Simulation summary

an optimally tuned hybrid with spin-orbit coupling run on orthorhombic InBr [Cmcm, #63] finished: calculated band gap = 1.74 eV [expt.: band gap 2.13 eV (an indirect exciton gap, at 2 K, by wavelength-modulated absorption, on a single crystal)]
HSE06 run on orthorhombic HCN finished: calculated band gap = 8.18 eV
DD-RSH-CAM with spin-orbit coupling run on trigonal GaZnSe2 [P3m1, #156] finished: calculated band gap = 1.91 eV
HSE06 run on triclinic PdSCl2 [P-1, #2] finished: calculated band gap = 2.55 eV
DD-r2SCANH with spin-orbit coupling run on NaPaKr2Cl6 [P-3m1] finished: calculated band gap = 6.54 eV
r2SCAN+rVV10 run on hexagonal Th5SiBi3 [P63/mcm, #193] finished: calculated band gap = 0.00 eV
PBEsol run on tetragonal Ti2CsAs2H [P4/mmm, #123] finished: calculated band gap = 0.00 eV
HSE06 run on orthorhombic ScYSe3 [Cmcm, #63] finished: calculated band gap = 0.87 eV